Computed values

Compound; Space group; Case; Functional; Remark; Volume [Å³ per atom]; observed
monoclinic SrW2Se6; C2/m, monoclinic; -; GGA-PBEsol; -; 26; -
Mg2PbH6; P-31m; -; HSE; -; 13; -
Rb2Al2Se3S; Pm; -; r²SCAN; -; 34; -
tetragonal Pb2CdSTe2; I4/mmm, tetragonal; -; SevenNet-0 (machine-learned potential); -; 32; -
monoclinic Pt2Ni3B2; C2/m, monoclinic; P = 3 GPa; MACE-MPA-0 (machine-learned potential); -; 11; -
Nb3MoRu2; P4/mmm; -; rVV10; -; 17; -
orthorhombic calcium zirconate; Pnma, orthorhombic; under biaxial strain of +2.4% in the (010) plane; HSE; -; 13; unstrained CaZrO3 (Pnma): volume = 12.87 Å³/atom (diffraction)
rhombohedral Ga3AlBSb5; R3m, rhombohedral; -; GGA-PBEsol; -; 26; -
austenite (iron); -; -; GGA-PBEsol; -; 10; volume = 11.58 Å³/atom (diffraction)
orthorhombic Pb4SSe2Te; F222, orthorhombic; under biaxial strain of +1.5% in the (110) plane; GGA-PBEsol; doubtful: it relaxed to a cell whose proportions differ from the given one's by over 8%; 30; -
PbB2Se4; I422; -; WC; -; 22; -
NbW4Mo; C2/m; -; HSE; -; 16; -
rhombohedral Au2Al2C3; R3m, rhombohedral; P = 4.5 GPa; PET-OMat-S (machine-learned potential); -; 13; -
monoclinic Cu5Si (pentacopper silicide); C2/m, monoclinic; -; PET-MAD-S 1.6 (machine-learned potential); -; 12; -
orthorhombic ordered Hf0.75Ti0.25O2; Cmmm, orthorhombic; -; r²SCAN; -; 10; -
monoclinic Ca2La2Pd2CuAg; Cm, monoclinic; P = 0.5 GPa; HSE; -; 26; -
tetragonal Ga5PAs2Sb2; I-4m2, tetragonal; -; rSCAN; -; 25; -
spinel zinc gallate; -; -; CHGNet 0.3.0 (machine-learned potential); -; 11; -
cubic GdO2; Fm-3m, cubic; -; GGA-PBEsol; -; 13; -
coesite (SiO2); C2/c; -0.8% uniaxial strain along [001]; HSE; -; 12; unstrained SiO2 (C2/c): volume = 11.38 Å³/atom (diffraction)
orthorhombic Pd3Au; Cmmm, orthorhombic; -; r²SCAN-L; -; 16; -
monoclinic RbAuCl4 (rubidium tetrachloroaurate); P21/c, monoclinic; -; GGA-PBEsol; -; 30; RbAuCl4 (C2/c): volume = 29.33 Å³/atom (diffraction)
orthorhombic MgTiAg4; Cmmm, orthorhombic; uniaxial strain ε = -1.5% along [100]; GGA-PBEsol; -; 17; -
Sc3O; P63/mcm; -; SevenNet-0 (machine-learned potential); -; 18; -
trigonal SnGe8C7; P3m1, trigonal; -; r²SCAN+rVV10; -; 14; -
tetragonal Sr3Mg4La; P4/mmm, tetragonal; -; r²SCAN; -; 35; -
monoclinic C14H4S12; P21, monoclinic; uniaxial strain ε = -0.8% along [100]; r²SCAN+D4; -; 16; unstrained C14H4S12 (P21): volume = 16.21 Å³/atom (210 K, diffraction)
rhombohedral Al7P6Sb; R3m, rhombohedral; -; r²SCAN; -; 22; -
monoclinic Cu2MgSnS2Se2; C2, monoclinic; -; r²SCAN; -; 22; -
monoclinic ordered Zr0.5Ti0.5Se2; P2/m, monoclinic; uniaxial strain ε = -1% along [010]; r²SCAN+D3(BJ); -; 24; unstrained Zr0.5Ti0.5Se2 (P2/m): volume = 23.13 Å³/atom (diffraction)
Nb4Ga3; P6/mmm; -; GGA-PBEsol; -; 16; -
C6F6; P21/c; -; rVV10; -; 12; C6F6 (I41/a): volume = 12.62 Å³/atom (125 K, diffraction)